When GeN4Si2 in Pm is calculated with DFT-PBEsol, the CBM effective mass is 0.49 m_e.
We ran HSE06@PBE on Ba2OCl2 in Cmmm and found that its calculated smallest direct gap is 4.807 eV.
We ran PET-OMAD-S (machine-learned potential) on ordered Zr0.5Ti0.5O2 in Cmmm (+4.5% [100]/[010] shear strain) and found that its E(ε) − E(0) is 2.861 meV atom⁻¹ and its shear stress component is 1.818 GPa.
We ran DFT-PBEsol on KLaO6Ti2 in Fm-3m and found that its density is 5.253 g/cm3 and its average nearest-neighbor distance is 2.101 Å.
We ran HSE06@PBE on Al3As7Ga3In in Cm and found that its calculated band gap Eg is 1.59 eV.
When InP (F-43m) is measured, the volume is 25.03 Å³/atom (diffraction). When rock-salt InP in Fm-3m is calculated with r2SCAN+SOC, the average volume per atom is 20.7 Å3/atom.
As measured, LaLuO3 (Pnma) has an optical gap of 5.6 eV (at an unstated temperature, on a single crystal). We ran GW (G0W0 from PBE) on LaLuO3 in P3m1 (+1.5% biaxial strain in the (0001) plane) (remark: doubtful: the result may have an error that comes from the set-up or the analysis) and found that its calculated band gap Eg is 5.18 eV.
When C2HfNb in P4/mmm (ε_biax = +3% in the (001) plane) is calculated with PET-OMat-S (machine-learned potential), the E(ε) − E(0) is 36.81 meV atom⁻¹ and the ⟨σ∥⟩ (tension positive) is 15.43 GPa.
When ordered Si1.5Ge0.5C in P3m1 (under an applied pressure of 5 GPa) is calculated with DFT-PBEsol, the average volume per atom is 12.5 Å3/atom.
When BaOSeSr in P4/mmm is calculated with MACE-MPA-0+D3(BJ) (machine-learned potential), the lowest optical phonon frequency at Γ (imaginary shown as negative) is -142.2 1/cm.
When stage-2 C12Li is calculated with vdW-DF-cx, the average volume per atom is 8.6 Å3/atom.
We ran DFT-PBEsol on As2Ga2InSb in I-4m2 (remark: without LO-TO splitting) and found that its maximum zone-center phonon frequency (no LO-TO splitting) is 237 1/cm.
We ran DFT (r2SCAN) on ordered Ga0.5Al0.5N in P3m1 (ε_biax = -1.6% in the (0001) plane) and found that its harmonic average of the effective mass of holes over crystal directions is 0.680 m_e, its E(ε) − E(0) is 8.700 meV atom⁻¹ and its ⟨σ∥⟩ (tension positive) is -7.910 GPa.
Experimentally, unstrained La2O3 (P-3m1) has a band gap of 5.5 eV. When hexagonal La2O3 in P-3m1 (+3% biaxial strain in the (0001) plane, other dimensions held) is calculated with DFT (r2SCAN), the calculated band gap Eg is 3.97 eV.
We ran DFT-PBE on cadmium metaarsenate (CdAs2O6) in P-31m and found that its stiffness matrix element C33 is 152.3 GPa, its stiffness matrix element C44 is 35.99 GPa, its Poisson's ratio (Hill) is 0.303, its aggregate compressional wave velocity VP is 6.044 km s⁻¹, its transverse elastic wave velocity in the polycrystal is 3.213 km s⁻¹ and its elastic-constant Debye temperature TD is 471.6 K.
We ran PET-OMat-S (machine-learned potential) on a 2D sheet of stannous sulfide (SnS) (+3.2% uniaxial strain along the shortest lattice vector, other dimensions fixed) (remark: without LO-TO splitting) and found that its maximum zone-center phonon frequency (no LO-TO splitting) is 298 1/cm.
We ran DFT-PBEsol on Ru7Ti3W3 in R3m (ε_biax = -2.4% in the (0001) plane) and found that its electronic density of states near the Fermi level (within about 0.4 eV) is 1.155 states/eV per atom, its E(ε) − E(0) is 26.48 meV atom⁻¹ and its ⟨σ∥⟩ (tension positive) is -12.38 GPa.
We ran DFT (LDA) on N4Nb2TaTi in P3m1 and found that its electronic density of states near the Fermi level (within about 0.2 eV) is 0.359 states/eV per atom.
Experimentally, BaMnSb2 (I4/mmm) has an ordered moment of 3.95 μB (for Mn, at 4 K, by neutron diffraction, on a single crystal). We ran DFT-PBEsol on BaMnSb2 in I4/mmm (remark: not the ground state) and found that its electronic density of states near the Fermi level (within about 0.2 eV) is 0.716 states/eV per atom, its spin polarization near the Fermi level is -6.11 % and its largest local magnetic moment (spin contribution) is 3.401 μB.
When Au2Mn in I4/mmm (ε_biax = +0.8% in the (001) plane) is calculated with rSCAN, the average volume per atom is 16.8 Å3/atom.
When AlGaInSb3 in Imm2 is calculated with SevenNet-0 (machine-learned potential), the enthalpy of formation is -0.14 eV/atom.
We ran B3LYP on ordered ZrS0.5Se1.5 in P3m1 and found that its calculated smallest direct gap is 2.002 eV.
When Tb2CoAl10 in I4/mmm is calculated with DFT-PBE, the lattice parameter a is 4.189 Å and the c lattice constant is 27.95 Å.
When RuNi3Si8 in Cmmm is calculated with PET-OMat-S (machine-learned potential) (remark: without LO-TO splitting), the maximum zone-center phonon frequency (no LO-TO splitting) is 403 1/cm.